Computed values

| formula | symmetry | system | measured | theory | remark | result |
|---|---|---|---|---|---|---|
| (010) CdZnSSe surface | Pmc2₁ | 21.1 Å thin film | - | DFT-LDA | - | electron affinity 4.6 eV |
| (112̄0) TiTaCN surface | R3m | 4.6 Å thin film | - | DFT (PBE) | doubtful: it includes the strain energy of another functional's geometry | surface energy 3.2 J/m² |
| AgPt | P4/mmm | - | - | rev-vdW-DF2 | doubtful: the cell and its end members may not have kept one structure | energy of mixing from Ag and Pt in the Fm-3m structure 73.66 meV/atom |
| CuSnP₂ | I4̄2d | - | - | DFT-LDA | - | density of states within about 0.2 eV of the Fermi level 0.512 states/eV per atom |
| (010) AgBiO₂ surface | C2/m | 8.8 Å thin film | - | DFT-LDA | - | ionization potential 4.9 eV |
| Zr3Ti2VC6 | C2/m | - | - | PET-OMAD-S (machine-learned potential) | - | volume 11 Å³ per atom |
| FeNi | R3̄m | - | FeNi (alloy, Fm-3m): ordered moment = 2.6 μB (for Fe, neutron diffuse scattering) | r²SCAN+rVV10 | - | density of states within about 0.4 eV of the Fermi level 0.832 states/eV per atom; spin polarisation near the Fermi level -68.58 %; largest spin moment on one atom 2.781 μB |
| eta-AuSn4 | Ccce | (001) surface, 13.0 Å film | - | DFT (PBEsol) | - | mean distance to the nearest neighbour 2.778 Å; distance between the film's outermost nuclei 11.68 Å; shortest distance between two atoms 2.697 Å |
| SiGe₇ | P3m1 | As_Si, substituted fraction x = 1/4 | - | vdW-DF-cx | doubtful: it includes the strain energy of another functional's geometry | substitution energy 0.3 eV |
| WMoAl₁₀ | P312 | Pb_Al (site 2 of 5), substituted fraction x = 1/30 | - | DFT (PBE) | - | substitution energy 2.6 eV |
| Y₃NiPd₂Al₃ | P6̄ | - | - | r²SCAN+rVV10 | - | volume 19 Å³ per atom |
| (112̄0) AlBN₂ surface | P3m1 | 7.1 Å thin film | - | TPSS | doubtful: it includes the strain energy of another functional's geometry | surface energy 1.1 J/m² |
| YGaSe₃ | P3m1 | free-standing 2D crystal, 1 layer thick | - | DFT-LDA | - | cleavage energy 0.3 J/m² |
| NaLiO₄ | P2/m | - | - | MACE-MPA-0 (machine-learned potential) | - | lowest optical phonon at the zone centre (negative if imaginary) 93.15 cm⁻¹ |
| LiAg3Br4 | C2/m | (010) surface, 10.2 Å film | - | PET-MAD-S 1.6 (machine-learned potential) | - | surface energy 0.3 J/m² |
| W₂MoS₄Se₂ | Cm | - | - | PBE+D3(BJ) | - | hole mass (harmonic mean over directions) 0.700 m_e |